Calculated properties

GGA-PBE run on Pb8SSe4Te3 (P3m1) finished: V/N = 40 Å3/atom
LDA run on Cd2STe (R3m) finished: V/N = 28 Å3/atom
PET-OMat-S (machine-learned potential) run on Ge6SSe2Te3 (C2/m) finished: V/N = 24 Å3/atom
SevenNet-l3i5 (machine-learned potential) run on MoP (P-6m2), +2% biaxial strain in the (10-10) plane finished: V/N = 15 Å3/atom; vs measured: unstrained MoP (P-6m2): volume 14.35 Å³/atom (diffraction)
PET-MAD-S 1.6 (machine-learned potential) run on CdPb3Se4 (C2/m), +1.5% biaxial strain in the (100) plane finished: V/N = 28 Å3/atom
MACE-MPA-0 (machine-learned potential) run on Pd3Co3Fe2 (Pmmm) finished: V/N = 13 Å3/atom
GGA-PBE run on AgF (Pm-3m), +2% biaxial strain in the (001) plane finished: V/N = 14 Å3/atom; vs measured: unstrained AgF (Fm-3m): volume 14.89 Å³/atom (diffraction)
GGA-PBE run on Ti4C3N (Pm-3m), +1.6% biaxial strain in the (001) plane finished: V/N = 10 Å3/atom
PET-OMAD-S (machine-learned potential) run on BeZn4Te5 (I-4m2) finished: V/N = 27 Å3/atom
SevenNet-l3i5+D3(BJ) (machine-learned potential) run on V2NbTaO10 (Amm2), +1% biaxial strain in the (001) plane finished: V/N = 16 Å3/atom
PET-OMAD-S (machine-learned potential) run on zinc-blende CdS finished: V/N = 25 Å3/atom; vs measured: volume 24.81 Å³/atom (diffraction)
GGA-PBEsol run on MnFePdNi5 (Immm), +1.2% biaxial strain in the (010) plane finished: V/N = 12 Å3/atom
r²SCAN run on CaCl2 (Fm-3m) finished: V/N = 25 Å3/atom; vs measured: CaCl2 (Pnnm): volume 28.09 Å³/atom (diffraction)
LDA run on PdRb2C2 (P-3m1) finished: V/N = 25 Å3/atom; vs measured: volume 26.30 Å³/atom (diffraction)
r²SCAN run on Ru11Ni (Pmm2) finished: V/N = 13 Å3/atom
GGA-PBE run on ZrHfN2 (C2/m), -1.5% uniaxial strain along [001] finished: V/N = 12 Å3/atom